First-principles data

[DFT (r2SCAN)] monoclinic ordered KTa0.5Nb0.5O3 (Cm) (remark: doubtful: it includes the strain energy of another functional's geometry): E_form = -2.89 eV atom⁻¹
[r2SCAN+rVV10] trigonal ordered PtS0.6SeTe0.4 (P3m1) (remark: doubtful: it includes the strain energy of another functional's geometry): E_form = -0.42 eV atom⁻¹
[AM05] K2GeClBr3 (Immm): E_form = -1.31 eV atom⁻¹
[DFT (r2SCAN)] trigonal In3P2As (P-3m1): E_form = -0.12 eV atom⁻¹
[DFT (r2SCAN)] tetragonal AgInSnTe4 (I-4): E_form = -0.30 eV atom⁻¹
[SCAN] tetragonal BeCu2Br4 (I-42m) (remark: doubtful: it includes the strain energy of another functional's geometry): E_form = -0.78 eV atom⁻¹
[optB88-vdW] Hg3SSe2 (Cc): E_form = -0.32 eV atom⁻¹
[PBEsol+D3(BJ)] Ba2MgSi (Amm2) (remark: doubtful: it includes the strain energy of another functional's geometry): E_form = -0.19 eV atom⁻¹
[SCAN] tetragonal ordered Sr0.5Ca1.5HgGe (P-4m2): E_form = -0.69 eV atom⁻¹
[r2SCAN+rVV10] trigonal Ti5MoAl2C4 (P-3m1): E_form = -0.79 eV atom⁻¹
[MS2] tetragonal BaAuIn3 (I4mm) (remark: doubtful: it includes the strain energy of another functional's geometry): E_form = -0.54 eV atom⁻¹
[hybrid DFT (HSE06)] cubic MgIrAgIn (F-43m): E_form = -0.24 eV atom⁻¹
[MS1] cubic LuAu5 (F-43m): E_form = -0.47 eV atom⁻¹
[r2SCAN+D4] orthorhombic TeSe3O8 (Ama2): E_form = -0.82 eV atom⁻¹
[DFT (LDA)] orthorhombic MnLi5 (Cmmm) (remark: not the ground state; doubtful: it includes the strain energy of another functional's geometry): E_form = 0.37 eV atom⁻¹
[hybrid DFT (HSE06)] GdSnO (C2/m): E_form = -2.09 eV atom⁻¹
[DFT (r2SCAN)] monoclinic CuAgGe2N2O2 (Pm): E_form = -0.58 eV atom⁻¹
[PET-OMAD-S+D3(BJ) (machine-learned potential)] trigonal GaAl5N6 (P31m): E_form = -1.41 eV atom⁻¹
[PET-OMAD-S (machine-learned potential)] tetragonal ordered SrSe0.5Te0.5 (P4/mmm): E_form = -1.87 eV atom⁻¹
[DFT-PBEsol] cubic MnCo2Pb (Fm-3m): E_form = 0.26 eV atom⁻¹
[optB88-vdW] monoclinic ordered Hf0.5Ti0.5SeTe (P2/m): E_form = -1.11 eV atom⁻¹
[r2SCAN+D3(BJ)-ATM] hexagonal BaHSCl (P63mc): E_form = -1.81 eV atom⁻¹
[MS2] cubic SrGaH5 (F-43m) (remark: doubtful: it includes the strain energy of another functional's geometry): E_form = -0.21 eV atom⁻¹
[hybrid DFT (HSE06)] monoclinic Au3AlGa2O6 (C2/m): E_form = -1.43 eV atom⁻¹
[PET-OMat-S (machine-learned potential)] rhombohedral ordered Hg0.4Mg0.6S0.8Se0.2 (R3m): E_form = -0.88 eV atom⁻¹
[rSCAN] Zr2Al3 (P4/m): E_form = -0.54 eV atom⁻¹ [measured: Zr2Al3 (orthorhombic Zr2Al3 type (oF40), Fdd2): formation enthalpy = -298 kJ/mol (298 K, solution calorimetry in liquid Al)]
[DFT-PBEsol] orthorhombic ordered W0.5Mo0.5O2 (Imm2): E_form = -1.61 eV atom⁻¹
[PET-OMat-S (machine-learned potential)] Ti4PtCu (P4/mmm): E_form = -0.40 eV atom⁻¹
[PET-OMat-S (machine-learned potential)] rhombohedral AuSbSe2 (R-3m): E_form = -0.06 eV atom⁻¹
[RPA@r2SCAN] orthorhombic CaMgC4 (Cmmm): E_form = 0.02 eV atom⁻¹
[MACE-MPA-0 (machine-learned potential)] zinc-blende magnesium sulfide: E_form = -1.42 eV atom⁻¹ [measured: MgS (Fm-3m): formation enthalpy = -346 kJ/mol (298.15 K)]
[DFT-PBEsol] Ge5SiN8 (R-3m) (remark: doubtful: two programs disagree under PBEsol): E_form = -0.28 eV atom⁻¹